{"formula": "orthorhombic IrTiGe2", "sg": "Pmn21, no. 31", "case": "on the lattice of TiNiGe2", "xc": "DFT (LDA)", "density of states within about 0.2 eV of the Fermi level [states/eV per atom]": 0.519}
{"formula": "delta-AuSn", "sg": "P63/mmc", "case": "+4.5% shear strain between [0001] and [11-20]", "xc": "PET-OMat-S (machine-learned potential)", "energy relative to the unstrained cell [meV/atom]": 3.167, "shear stress [GPa]": 0.948}
{"formula": "defect chalcopyrite Ga2CdTe4", "xc": "DFT-PBEsol", "remark": "doubtful", "electron effective mass [electron masses]": 0.11}
{"formula": "galena (PbS)", "xc": "DFT-PBE", "Poisson's ratio (Hill average)": 0.260, "longitudinal speed of sound in a polycrystal [km/s]": 3.575, "transverse speed of sound in a polycrystal [km/s]": 2.037, "elastic Debye temperature [K]": 224.4, "experiment": "Poisson's ratio = 0.28 (rock salt, ultrasonic sound velocity), longitudinal speed of sound = 3460 m/s (NaCl type), transverse speed of sound = 2.05 km/s (from the shear modulus and density), Debye temperature = 229 K (from elastic constants)"}
{"formula": "GaInSSe", "case": "two-dimensional crystal", "xc": "HSE06@PBE", "calculated smallest direct gap [eV]": 2.903}
{"formula": "B2AlP2As", "sg": "P3m1", "case": "-1.2% uniaxial strain along [0001]", "xc": "DFT-PBE", "remark": "without LO-TO splitting", "highest zone-center phonon [cm⁻¹]": 755}
{"formula": "tetragonal Al2CuNi", "sg": "P4/mmm, no. 123", "xc": "DFT-PBEsol", "volume [Å³ per atom]": 12}
{"formula": "CdTe", "case": "-1.5% biaxial strain in the (001) plane", "xc": "PBEsol+D3", "lowest optical phonon at the zone centre (negative if imaginary) [cm⁻¹]": 150.6}
{"formula": "monoclinic ordered Sn0.2Si0.8", "sg": "Cm, no. 8", "case": "+1% biaxial strain in the (010) plane, other dimensions held", "xc": "GFN1-xTB (tight binding)", "energy relative to the unstrained cell [meV/atom]": 2.817, "mean in-plane stress, positive in tension [GPa]": 1.863}
{"formula": "tetragonal CuNaClI", "sg": "P4/mmm, no. 123", "xc": "PET-MAD-S 1.6 (machine-learned potential)", "volume [Å³ per atom]": 24}
{"formula": "rhombohedral CrPdO2", "sg": "R-3m, no. 166", "xc": "DFT (LDA)", "remark": "not the ground state", "magnetic moment [μB per atom]": 0.7}
{"formula": "tetragonal BiAgCs2IBr5", "sg": "I4mm, no. 107", "case": "at 4 GPa", "xc": "DFT-PBE", "hole mass (harmonic mean over directions) [m_e]": 0.298}
{"formula": "orthorhombic AlGa2P3", "sg": "Imm2, no. 44", "case": "+2.25% shear strain between [001] and [100]", "xc": "HSE06@PBE", "calculated smallest direct gap [eV]": 2.721}
{"formula": "trigonal VZrHf2Se8", "sg": "P-3m1, no. 164", "case": "-1% biaxial strain in the (0001) plane", "xc": "PBE+D3(BJ)", "strain normal to the (0001) plane [%]": 0.519}
{"formula": "orthorhombic TiZrSrBaO6", "sg": "Pmm2, no. 25", "case": "-0.75% uniaxial strain along [001]", "xc": "DFT-PBE", "calculated band gap [eV]": 2.4}
{"formula": "cubic CeOTe", "sg": "F-43m, no. 216", "xc": "B3LYP", "calculated smallest direct gap [eV]": 1.888}
{"formula": "tetragonal NiPtCo6Fe6", "sg": "P4mm, no. 99", "case": "+3% uniaxial strain along [100]", "xc": "DFT-PBE", "density of states within about 0.4 eV of the Fermi level [states/eV per atom]": 0.856, "spin polarisation near the Fermi level [%]": -59.94, "largest spin moment on one atom [μB]": 2.812, "energy relative to the unstrained cell [meV/atom]": 3.441, "uniaxial stress, positive in tension [GPa]": 2.834}
{"formula": "Sn3GeTe4", "sg": "R3m", "xc": "PBE0", "calculated smallest direct gap [eV]": 0.935}
{"formula": "NiAs-type NiTe", "sg": "P63/mmc", "case": "+1% biaxial strain in the (0001) plane", "xc": "PW91", "lowest optical phonon at the zone centre (negative if imaginary) [cm⁻¹]": 47.96}
{"formula": "tetragonal AlPO4", "sg": "I-4, no. 82", "xc": "DFT-PBEsol", "volume [Å³ per atom]": 16, "experiment": "AlPO4 (P3121): volume = 12.89 Å³/atom (diffraction)"}
{"formula": "orthorhombic NbRuO4", "sg": "Cmmm, no. 65", "xc": "DFT-PBEsol", "formation energy [eV per atom]": -1.9}
{"formula": "h-BN", "case": "+3% biaxial strain in the (0001) plane", "xc": "GW (G₀W₀@PBEsol)", "calculated smallest direct gap [eV]": 4.804, "experiment": "BN (hexagonal (layered), P63/mmc): smallest direct gap = 6.42 eV (film, 300 K, photocurrent excitation spectroscopy)"}
{"formula": "monoclinic ordered Hf0.25Ti0.75O2", "sg": "C2/m, no. 12", "case": "-0.75% uniaxial strain along [001]", "xc": "GFN1-xTB (tight binding)", "calculated band gap [eV]": 1.4}
{"formula": "hexagonal HfB2", "case": "at 4 GPa", "xc": "DFT-PBEsol", "lattice constant a [Å]": 3.114, "lattice constant c [Å]": 3.433, "density [g/cm³]": 11.52, "mean distance to the nearest neighbour [Å]": 2.027, "shortest distance from Hf to its first shell of neighbours [Å]": 2.486, "longest distance from Hf to its first shell of neighbours [Å]": 2.486, "experiment": "HfB2 (P6/mmm) at ambient pressure: density = 11.19 g/cm³; HfB2 (hexagonal, P6/mmm) at ambient pressure: a = 3.141 Å"}
{"formula": "trigonal Al2Tl2SSe3", "sg": "P3m1, no. 156", "case": "-2.4% uniaxial strain along [1-100]", "xc": "DFT-PBE", "electron effective mass [electron masses]": 0.11}
{"formula": "orthorhombic MoNb3O8", "sg": "C222, no. 21", "xc": "DFT-PBEsol", "volume [Å³ per atom]": 11}
{"formula": "tetragonal PbAl2SrO6", "sg": "P4/mmm, no. 123", "case": "at 4 GPa", "xc": "DFT-PBEsol", "change in volume [%]": -2.345}
{"formula": "rhombohedral ordered CdSe0.5Te0.5", "sg": "R3m, no. 160", "case": "-1% biaxial strain in the (0001) plane", "xc": "DFT-PBE", "lowest optical phonon at the zone centre (negative if imaginary) [cm⁻¹]": 30.92}
{"formula": "monoclinic ordered Sc0.5Al0.5N", "sg": "C2/m, no. 12", "case": "+3% biaxial strain in the (001) plane, other dimensions held", "xc": "mBJ", "calculated smallest direct gap [eV]": 2.462}
{"formula": "trigonal Al2Ga", "sg": "P-3m1, no. 164", "case": "-1.2% biaxial strain in the (0001) plane", "xc": "BLYP", "remark": "doubtful: the k-mesh, or the interpolation on it, may be too coarse", "volume [Å³ per atom]": 18}
{"formula": "SnSiO4", "sg": "I41md", "xc": "DFT-PBE", "calculated smallest direct gap [eV]": 2.114}
{"formula": "tetragonal In2ZnSe4", "sg": "I-4, no. 82", "case": "+2% biaxial strain in the (001) plane", "xc": "DFT-PBEsol", "lattice constant a [Å]": 5.789, "lattice constant c [Å]": 11.26, "density [g/cm³]": 5.377, "mean distance to the nearest neighbour [Å]": 2.510, "shortest distance from Se to its first shell of neighbours [Å]": 2.470, "longest distance from Se to its first shell of neighbours [Å]": 2.612, "experiment": "unstrained In2ZnSe4 (I-4): a = 5.71 Å; unstrained In2ZnSe4 (defect chalcopyrite, I-4): density = 5.44 g/cm³"}